When orthorhombic LuGe [Cmcm] is calculated with r2SCAN, the theoretical bandgap energy is 0.0 eV.

When tetragonal La2AsBi [P4/mmm] is calculated with PBEsol (remark: without LO-TO splitting), the highest phonon wavenumber at q = 0 (without LO–TO splitting) is 148 cm⁻¹.

When hexagonal CaRh3Sn2 [P6/mmm] (fixed CaRh3Ge2 cell) is calculated with LDA (remark: doubtful), the density of electronic states g(E) within roughly 0.2 eV on either side of the Fermi level is 0.248 states/eV per atom.

We ran MACE-MPA-0 (machine-learned potential) on EuHg2 [P6/mmm] and found that its mean atomic volume is 28 Å³/atom. In experiments on EuHg2 (P6/mmm), the volume is 26.42 Å³/atom (diffraction).

We ran HSE06+D3 on C14H12O8S4 [P-1] (-2% biaxial strain in the (001) plane) and found that its unit cell dimension a is 6.705 Å, its unit-cell edge length b is 7.809 Å, its cell parameter along the c axis is 8.578 Å, its crystal density is 1.703 g/cm^3, its ⟨d_NN⟩ is 1.247 Å and its minimum distance from C to its nearest neighbors is 1.086 Å. When C14H12O8S4 (P-1) is measured, a = 6.867, b = 7.878, c = 8.434 Å (single crystal, 100 K, single-crystal X-ray diffraction, on the paper's own axes).

When tetragonal Pb4CdS5 [I4/mmm] is calculated with PBEsol, the average electron effective mass is 0.24 m0.

We ran HSE12 on monoclinic IrPt5 [C2/m] (at p = 4 GPa) and found that its mean atomic volume is 15 Å³/atom.

We ran rev-vdW-DF2 on As2Ga2S3Te3 [R3m] (-1% biaxial strain in the (0001) plane) (remark: doubtful: the average over energy may be far from the value at the Fermi level itself, and can even change the other way) and found that its density of electronic states g(E) within roughly 0.2 eV on either side of the Fermi level is 0.222 states/eV per atom.

We ran PBEsol on orthorhombic Pt5Cu3 [Cmmm] and found that its K_0 is 242 GPa.

We ran PET-OMat-S (machine-learned potential) on CoSc2O [R-3m] (-1% uniaxial strain along [0001]) and found that its energy difference ΔE with respect to the unstrained lattice is 0.776 meV/atom and its uniaxial stress σ (positive in tension) is -1.646 GPa.

We ran PBEsol on monoclinic Y3Sc3C2 [C2/m] (ordered C2/m structure with 61% unlike-atom pairs) and found that its density of electronic states g(E) within roughly 0.2 eV on either side of the Fermi level is 1.229 states/eV per atom, its G_VRH is 39.50 GPa, its Hill-averaged Young's modulus is 98.28 GPa, its total energy with respect to the C2-ordered phase is -8.042 meV/atom, its ν_H is 0.244 and its speed of sound (longitudinal, polycrystalline) is 5.350 km s⁻¹.

We ran PBEsol on tetragonal Co4PtNi4 [I4/mmm] (ε_[100] = -2.4%, uniaxial) and found that its mean atomic volume is 11 Å³/atom.

We ran PBEsol on tetragonal Ti3Ru2Ir [I4/mmm] (ordered I4/mmm structure with 67% unlike-atom pairs) and found that its density of electronic states g(E) within roughly 0.4 eV on either side of the Fermi level is 0.904 states/eV per atom and its total energy with respect to the P4/mmm-ordered phase is -7.192 meV/atom.

When kesterite Cu2ZnSnS4 (under biaxial strain of +0.8% in the (110) plane) is calculated with HSE06, the cell parameter along the c axis is 10.96 Å, the crystal density is 4.478 g/cm^3, the ⟨d_NN⟩ is 2.351 Å, the minimum distance from Sn to its nearest neighbors is 2.418 Å and the distance from tin to the furthest atom in its first coordination sphere is 2.423 Å. As measured, unstrained Cu2ZnSnS4 (I-4) has a = 5.411, c = 10.831 Å (powder, XRD). As measured, unstrained Cu2ZnSnS4 (kesterite, I-4) has a density of 4.547 g/cm³ (powder, X-ray density, X-ray diffraction).

We ran PBEsol on orthorhombic CaAg4P2 [Cmmm] and found that its mean atomic volume is 18 Å³/atom.

We ran LDA on C3H5N3O8 [Cmc21] (remark: doubtful) and found that its m_h* (harmonic average over directions) is 7.468 m0.

We ran PBEsol on tetragonal Hf4Ni4TlInSb2 [I-4] (fixed Hf4Pt4TlInSb2 cell) (remark: doubtful: the gap is so narrow that the bands may be inverted) and found that its m_h* (harmonic average over directions) is 0.531 m0.

When monoclinic Cr3Au7 [C2/m] is calculated with r2SCAN (remark: not the ground state), the E_f is 0.0 eV atom⁻¹.

When cubic Ru7Co [Fm-3m] is calculated with PBEsol+DMFT, the max. long-lived d moment (PM state) is 0.239 Bohr magnetons, the largest instantaneous d-electron local moment is 1.587 Bohr magnetons and the ratio of the quasiparticle effective mass to the band mass is 1.271.

When CsCl-type ZnO is calculated with PBEsol+U, the density of electronic states g(E) within roughly 0.2 eV on either side of the Fermi level is 0.270 states/eV per atom and the average Fermi velocity is 1.481 10⁵ m/s.

We ran LDA on tetragonal Nb4Fe5Ge [P4/mmm] and found that its density of electronic states g(E) within roughly 0.2 eV on either side of the Fermi level is 0.941 states/eV per atom, its spin polarization near the Fermi level is 51.04 % and its highest spin moment of any atom is 1.101 Bohr magnetons.

When tetragonal Sr2HfTiO6 [I4/m] is calculated with r2SCAN (remark: doubtful), the average electron effective mass is 0.80 m0.

When tetragonal Mn3FeAl4 [P4/mmm] (ε_[001] = -3%, uniaxial) is calculated with MGGAC, the magnetic moment per atom is 1.4 μ_B/atom.

We ran PBEsol on orthorhombic CaLaAuSSe2 [Cmcm] and found that its softest optical mode frequency at q = 0 (negative if unstable) is 37.14 cm⁻¹.